Li$_5$In in P6/mmm / DFT-r2SCAN / volume per atom 18.8 Å^3/atom
Ta$_2$NiAl$_3$ in P6$_3$/mmc / DFT-PBE / volume per atom 14.8 Å^3/atom
TlBr in F$\bar{4}$3m / DFT-PBE / volume per atom 52.8 Å^3/atom [experiment: TlBr (Pm-3m): volume = 31.52 Å³/atom (diffraction)]
BaSrWO$_5$ in P2$_1$/m / DFT-r2SCAN / volume per atom 17.4 Å^3/atom
LiBe(SO$_4$)F in Cc / DFT-r2SCAN / volume per atom 11.8 Å^3/atom
RbFe2SbO5 in P2/c / r2SCAN+U / volume per atom 15.5 Å^3/atom
GdRh2Be2 in P-3m1 / DFT-PBE / volume per atom 16.2 Å^3/atom
KC9 in R-3m / DFT-r2SCAN / volume per atom 12.6 Å^3/atom
Hf$_2$ZnSn$_2$ in Immm / DFT-r2SCAN / volume per atom 21.0 Å^3/atom
Li$_2$MgGeS$_4$ in Pmn2$_1$ / DFT-PBE / volume per atom 21.2 Å^3/atom
LaRu$_4$AlGe$_3$ in I4mm / DFT-r2SCAN / volume per atom 16.3 Å^3/atom
Na$_2$CuAlAs$_2$ in Ibam / DFT-r2SCAN / volume per atom 19.4 Å^3/atom
Mn$_2$CuGa in F$\bar{4}$3m / r2SCAN+rVV10 / volume per atom 13.3 Å^3/atom
Ce3MnBi5 in P63/mcm / DFT-PBE / volume per atom 28.8 Å^3/atom [experiment: volume = 28.70 Å³/atom (193 K, diffraction)]
Ni$_3$SnBiS$_2$ in R$\bar{3}$m / DFT-r2SCAN / volume per atom 17.2 Å^3/atom
trigonal Mg₂ScAlS₅ in P3̄m1, No. 164 / DFT-r2SCAN / volume per atom 20.2 Å^3/atom
B$_2$O$_3$ in C2 / DFT-r2SCAN / volume per atom 12.5 Å^3/atom [experiment: B2O3 (P3121): volume = 9.05 Å³/atom (diffraction)]
La2Mg3Sb4 in P-3m1 / r2SCAN+rVV10 / volume per atom 31.6 Å^3/atom
Ba$_2$Mn$_3$CoAs$_4$ in Ibam / DFT-r2SCAN / volume per atom 22.7 Å^3/atom
LaOsC$_2$ in Amm2 / DFT-PBE / volume per atom 15.5 Å^3/atom
ScVW$_2$B$_6$ in Amm2 / DFT-r2SCAN / volume per atom 9.4 Å^3/atom
CeThNi$_4$Al$_2$ in P$\bar{6}$m2 / DFT-r2SCAN / volume per atom 17.1 Å^3/atom
SrNiSn3 in I4mm / DFT-r2SCAN / volume per atom 24.5 Å^3/atom [experiment: volume = 24.44 Å³/atom (diffraction)]
BaVO$_3$ in Pm$\bar{3}$m / r2SCAN+U+rVV10 / volume per atom 12.1 Å^3/atom
O in P3$_1$21 / r2SCAN+D4 / volume per atom 12.6 Å^3/atom
CaAs$_2$O$_6$ in Fddd, non-spin-polarized / r2SCAN+rVV10 / volume per atom 11.3 Å^3/atom
Ti$_2$FeSi$_2$ in C2/m / DFT-r2SCAN / volume per atom 13.9 Å^3/atom
CsCdP in P6$_3$/mmc / r2SCAN+rVV10 / volume per atom 32.0 Å^3/atom
HgBr$_2$ in C2/m / r2SCAN+D4 / volume per atom 32.9 Å^3/atom [experiment: HgBr2 (Cmc21): volume = 32.73 Å³/atom (diffraction)]
Li$_3$Fe$_3$GeAs$_2$ in P$\bar{6}$2m / DFT-r2SCAN / volume per atom 15.0 Å^3/atom
LiCaBO$_3$ in P$\bar{6}$ / DFT-r2SCAN / volume per atom 11.1 Å^3/atom [experiment: LiCaBO3 (Pbca): volume = 10.30 Å³/atom (diffraction)]
Li$_3$TaS$_4$ in Pmn2$_1$ / DFT-r2SCAN / volume per atom 22.5 Å^3/atom